Computed values

## ordered Si0.5Ge2.5N4 (Pm), oxygen incorporated on the nitrogen sublattice (ON) (site 4 of 8), site fraction 1/16
MACE-MPA-0+D3(BJ) (machine-learned potential) results
energy of substitution: -1.69 eV

## La2BiO2 (I4/mmm), barium incorporated on the lanthanum sublattice (BaLa), site fraction 1/10
MACE-MPA-0 (machine-learned potential) results
energy of substitution: 1.60 eV

## VCo4Ni3Si4 (Pm)
r²SCAN results
N(E) within ~0.4 eV of E_F: 0.777 states/eV per atom

## (001) NaTmO2 surface (I4_1/amd), 10.3-Å-thick slab
GGA-PBE results
average nearest-neighbor distance: 2.244 Å
separation of the film's two opposite outermost atomic planes: 8.151 Å
closest atom–atom distance: 2.152 Å

## Si5C3 (P-43m), neutral silicon self-interstitial (Si_i), supercell size: 32 atoms
HSE results
calculated largest energy gap near the Fermi level: 0.312 eV
calculated energy of the lowest unoccupied state relative to the highest occupied state: 0.312 eV

## GeSi13 (R3m)
GFN1-xTB (tight binding) results
shear modulus (VRH average): 45.83 GPa
Young's modulus (Voigt–Reuss–Hill average): 116.2 GPa
elastic stiffness constant C11: 151.4 GPa
elastic stiffness constant C12: 53.16 GPa

## Zn3Cd2HgS6 (Pm)
Stillinger-Weber (force field) results
shear modulus (VRH average): 29.53 GPa
Young's modulus (Voigt–Reuss–Hill average): 78.35 GPa
maximum zone-centre phonon frequency ω_max of the modelled cell: 447.7 1/cm
alloy formation enthalpy from the Pm parent compounds Cd5HgS6 and Zn5HgS6: 11.39 meV/atom
Poisson's ratio ν_H in the Hill approximation: 0.326
v_L (polycrystal): 4.754 km/s

## (110) RuCoAl2 surface (P4/mmm), 6.2-Å-thick slab
GGA-PBE results
N(E) within ~0.2 eV of E_F: 1.105 states/eV per atom

## (10-10) Li5Mg surface (P-62m), 4.6-Å-thick slab
GGA-PBEsol results
E_vac − E_F: 2.96 eV

## (10-10) PtCuSn2 surface (P-3m1), 3.5-Å-thick slab
LDA results
E_vac − E_F: 4.57 eV

## MoIr3 (Pm-3m)
PET-MAD-S 1.6 (machine-learned potential) results
atomic volume: 14.5 Å³/atom
expt.: MoIr3 (P63/mmc): volume 14.29 Å³/atom (diffraction)

## HfSiC2 (P3m1), (11-20) surface, 10.1 Å film
PW91 results
remark: doubtful: it includes the strain energy of another functional's geometry
specific surface energy: 1.24 J/m2

## (100) Pb7S6Se surface (C2/m), 8.6-Å-thick slab
r2SCAN+rVV10 results
calculated minimum direct band gap: 0.921 eV

## TiCoNiAl (P4mm), tungsten incorporated on the titanium sublattice (WTi), 25% W doping
GGA-PBE results
N(E) within ~0.4 eV of E_F: 0.813 states/eV per atom

## (010) Ge2N2O surface (Cmc2_1), 11.6-Å-thick slab
GLLB-SC results
calculated minimum direct band gap: 3.487 eV

## (11-20) InAl2P3 surface (P3m1), 5.9-Å-thick slab
PET-OMat-S (machine-learned potential) results
specific surface energy: 0.78 J/m2

## WMn (Cmm2)
r²SCAN results
N(E) within ~0.2 eV of E_F: 0.802 states/eV per atom
spin polarization around the Fermi energy: 26.28 %
highest spin magnetic moment among all atomic sites: 2.106 μ_B

## Cd3Zn3S5Se (P3m1), bismuth incorporated on the sulfur sublattice (BiS) (site 3 of 5), site fraction 1/15
GGA-PBE results
remark: doubtful: the moment doesn't fit the electron count, so bands are partly filled on this k-mesh
net spin magnetic moment per cell: 0.750 μ_B
highest spin magnetic moment among all atomic sites: 0.498 μ_B

## ScGa2AlN4 (P-42m)
GGA-PBE results
atomic volume: 12.2 Å³/atom

## PtFeCoNi5 (Immm)
revPBE results
remark: doubtful: it includes the strain energy of another functional's geometry
alloy formation enthalpy from the Fm-3m parent compounds PtFeNi6 and PtFeCo6: 2.808 meV/atom

## Hg2Al3InSe8 (C2)
GGA-PBEsol results
unit cell dimension a: 8.108 Å
unit-cell parameter b: 11.04 Å
c-axis length: 8.113 Å

## InGa2SbAs2 (P3m1), cadmium incorporated on the gallium sublattice (CdGa) (next to 1 As and 3 Sb), 25% Cd doping
GGA-PBEsol results
N(E) within ~0.4 eV of E_F: 0.159 states/eV per atom

## (010) InGaAlAs3 surface (Cm), 4.2-Å-thick slab
HSE06@PBE results
ionization energy: 5.72 eV

## Yb (Fm-3m), neutral hydrogen interstitial (H_i), 27-atom supercell, referenced to the pure elements
PET-OMat-S (machine-learned potential) results
energy of formation: -0.88 eV